DFT results

crystal & space group & method & volume [Å^3/atom] & measured \\
\hline
cubic PdSe$_2$ & - & r²SCAN+rVV10 & 19.9 & PdSe2 (Pbca): volume = 21.20 Å³/atom (diffraction) \\
Al$_7$Cu$_{24}$Pd & Imm2 & r2SCAN meta-GGA & 12.1 & - \\
S$_2$SeZr$_2$ & C2/m & r2SCAN meta-GGA & 21.5 & - \\
Al$_{31}$Mn & Pm$\bar{3}$m & r2SCAN meta-GGA & 15.9 & - \\